First-principles data

| compound | space group | system | functional | remark | result | measured |
|---|---|---|---|---|---|---|
| PtPdAl₂ | Fm3̄m | - | PET-OMAD-S (machine-learned potential) | - | Hill shear modulus 45.29 GPa; E_VRH 124.8 GPa; C11 193.1 GPa; C12 158.2 GPa; C44 83.93 GPa; Poisson's ratio (Voigt–Reuss–Hill average) 0.378 | - |
| Ti₂MoC₂Si | P6̄m2 | - | DFT-PBEsol | without LO-TO splitting | highest Γ-point phonon frequency 675 cm⁻¹ | - |
| TiMoGeSi₃ | C2 | - | PET-OMat-S (machine-learned potential) | - | Hill shear modulus 116.5 GPa; E_VRH 282.7 GPa; Poisson's ratio (Voigt–Reuss–Hill average) 0.213; polycrystalline longitudinal sound velocity 7.407 km/s; transverse elastic wave velocity in the polycrystal 4.472 km/s; θ_D^el 606.7 K | - |
| Y2SSe2 | R-3m | - | HSE06+D3 | - | computed minimum vertical band gap 3.018 eV | - |
| SrCaNI | P6₃mc | - | DFT-PBEsol | - | cell volume per atom 24.1 Å3/atom | - |
| BaAu₂Ga | R3̄m | - | DFT-r2SCAN | - | D(E) averaged from about 0.2 eV below to about 0.2 eV above E_F 0.434 states/eV per atom; mean carrier speed at the Fermi energy 7.459 10⁵ m/s; directionally averaged bare plasma frequency 5.607 eV; basal-plane Drude plasma energy ħω_p 6.701 eV; bulk resistivity × MFP, directional mean 14.62 10⁻¹⁶ Ω m²; ρλ perpendicular to the c-axis 10.49 10⁻¹⁶ Ω m² | - |
| Be₂C₃ | Pnnm | +3.6% uniaxial strain along [010] | AK13 | - | computed energy band gap 1.61 eV | - |
| AuCu | Pmma | - | MACE-MPA-0 (machine-learned potential) | - | cell volume per atom 15.1 Å3/atom | AuCu (P4/mmm): volume = 14.39 Å³/atom (diffraction) |
| Al₂AsSb | R3m | +3% uniaxial strain along [0001] | DFT-PBEsol | - | strain energy per atom 7.573 meV atom⁻¹; stress along the uniaxial loading direction (positive for tension) 3.141 GPa | - |
| YSc2Al6 | P6/mmm | - | MS-B86bl | - | computed energy band gap 0.00 eV | - |
| BaSi₂ | P6/mmm | +1% uniaxial strain along [11-20], other dimensions held | BEEF-vdW | without LO-TO splitting | highest Γ-point phonon frequency 402 cm⁻¹ | BaSi2 (orthorhombic, Pnma): highest zone-centre phonon = 486 cm⁻¹ (film, Raman microscopy) |
| Ni3In2Se2 | R-3m | - | PET-OMAD-S (machine-learned potential) | without LO-TO splitting | highest Γ-point phonon frequency 334 cm⁻¹ | - |
| MoCu₂ | P6/mmm | - | DFT (LDA) | - | cell volume per atom 12.3 Å3/atom | - |
| Ta₈In | I4/mmm | - | AM05 | - | computed energy band gap 0.00 eV | - |
| CdAl₄P₄Te | R3m | +2% uniaxial strain along [11-20] | DFT-r2SCAN | - | lowest zone-center optical phonon frequency (negative if imaginary) 32.70 cm⁻¹ | - |
| Ge5SSe2Te2 | Cm | - | DFT (LDA) | doubtful: it relaxed to a cell whose proportions differ from the given one's by over 8% | formation energy from the elements -0.20 eV/atom | - |
| orthorhombic CdP₂ | - | -0.5% uniaxial strain along [010] | DFT-HSE06 | - | computed energy band gap 2.10 eV | unstrained CdP2 (P43212): band gap = 2.02 eV (single crystal, 293 K) |
| SnS2 | Pa-3 | - | DFT-PBEsol | - | cell volume per atom 25.4 Å3/atom | - |
| K₂AlH₅ | P4/mmm | - | DFT-HSE06 | - | θ_D^el 421.8 K | - |
| Sc2ZnAl | Cmmm | - | DFT-HSE06 | - | cell volume per atom 19.0 Å3/atom | - |
| CaMgYZn | P4mm | - | DFT-r2SCAN | - | formation energy from the elements -0.21 eV/atom | - |
| La₃Sb₂S | P3̄m1 | - | DFT-r2SCAN | - | formation energy from the elements -1.81 eV/atom | - |
| Mg₃BeS₂Se₂ | R3m | - | DFT (LDA) | - | lowest zone-center optical phonon frequency (negative if imaginary) 32.57 cm⁻¹; mean electronic dielectric constant ε_∞ 4.843; direction-averaged n(0) 2.201; Δn (n_e − n_o) -0.019 | - |
| Ba₂LaNbO₆ | I4/m | +1.6% uniaxial strain along [100] | DFT-HSE06 | without LO-TO splitting | highest Γ-point phonon frequency 781 cm⁻¹ | - |